LuNbO4 (I41/amd) by PBEsol -> isotropically averaged refractive index n(λ → ∞) 2.051, birefringence (n_e − n_o) 0.153
atokite (Pd3Sn), same cell size and shape as Pd3Pb by rev-vdW-DF2 -> compression modulus 114 GPa
BeS2Zn (P-4m2) by PET-OMat-S (machine-learned potential) -> lowest zone-center optical phonon frequency (negative if imaginary) 145.5 1/cm
Pt (Fm-3m), (001)-plane biaxial strain: +3%, cell clamped out of plane by r²SCAN -> ρ(300 K) 16.7 μΩ·cm [experiment: unstrained Pt (Fm-3m): resistivity 10.6 μΩ cm (wire)]
B20 AlPt by PBEsol -> heat of formation -1.06 eV/atom [experiment: formation enthalpy -199.9 kJ/mol (quoted from the de Boer and Pretorius compilations)]
antifluorite Na2Se (Fm-3m) by LDA -> V/N 24.7 Å³/atom [experiment: volume 26.31 Å³/atom (diffraction)]
face-centered cubic Hf by r²SCAN -> EPC constant λ 0.988, electron MFP at room temperature 2.595 nm [experiment: Hf (P63/mmc): electron–phonon coupling constant 0.34 (empirical, from tunnelling, Tc and specific heat)]
CCdSe3 (R-3c) by PBEsol -> elastic stiffness constant C33 45.15 GPa, elastic stiffness constant C44 12.00 GPa, polycrystalline Poisson's ratio ν (Hill average) 0.357, longitudinal sound speed in the polycrystalline material 3.527 km/s, transverse elastic wave velocity in the polycrystal 1.664 km/s, elastic-constant Debye temperature T_D 196.4 K
δ-TiH2 (Fm-3m), at 6 GPa by r²SCAN -> density of states within about 0.2 eV of the Fermi energy 0.522 states/eV per atom, average electron speed at the Fermi level 2.057 10⁵ m/s, direction-averaged ω_p 3.095 eV, product of resistivity and electron mean free path, averaged over directions 10.44 10⁻¹⁶ Ω m²
Na2O (Fm-3m) by PBE -> V/N 14.8 Å³/atom [experiment: volume 14.25 Å³/atom (diffraction)]
zinc-blende AlP (F-43m), -1% biaxial strain in the (001) plane by revPBE+D3 -> V/N 20.2 Å³/atom
rhombohedral Al4C3 (R-3m) by HSE06 -> calculated E_g (direct) 2.936 eV
La2S3 (P-3m1) by PBE -> calculated band-gap energy 2.14 eV [experiment: La2S3 (phase not stated): band gap 2.77 eV]
dolomite-type C2CdMgO6 by PBE -> V/N 10.7 Å³/atom [experiment: volume 10.30 Å³/atom (diffraction)]
SiW (Pm-3m) by optB88-vdW -> heat of formation 0.32 eV/atom
delafossite AgInO2, under biaxial strain of +0.5% in the (0001) plane by PBEsol -> calculated E_g (direct) 1.028 eV [experiment: unstrained AgInO2 (3-layer polytype, R-3m): smallest direct gap 3.0 eV (powder, diffuse reflectance)]
C11b PdTi2, under biaxial strain of -0.75% in the (001) plane by PBEsol -> ρ(300 K) 15.3 μΩ·cm
ordered Sc0.5In0.5N (P4/mmm) by PBEsol -> electron effective mass m* 0.11 m_e
Rh (Fm-3m), at 5 GPa by PBEsol -> V/N 13.3 Å³/atom [experiment: Rh (Fm-3m) at ambient pressure: volume 13.75 Å³/atom (diffraction)]
rock-salt LaS (Fm-3m), under biaxial strain of -0.8% in the (001) plane by PBEsol -> V/N 24.1 Å³/atom [experiment: unstrained LaS (Fm-3m): volume 25.08 Å³/atom (diffraction)]
Os2Si2Y (I4/mmm) by PET-MAD-S 1.6 (machine-learned potential) -> V/N 16.6 Å³/atom
CHfNTa (P4/mmm) by AM05 -> V/N 11.1 Å³/atom
A-type La2O3 by HSE06@PBE -> calculated band-gap energy 5.72 eV [experiment: band gap 5.5 eV]
white tin (Sn), under biaxial strain of +3% in the (001) plane by GFN1-xTB (tight binding) -> lowest zone-center optical phonon frequency (negative if imaginary) -53.76 1/cm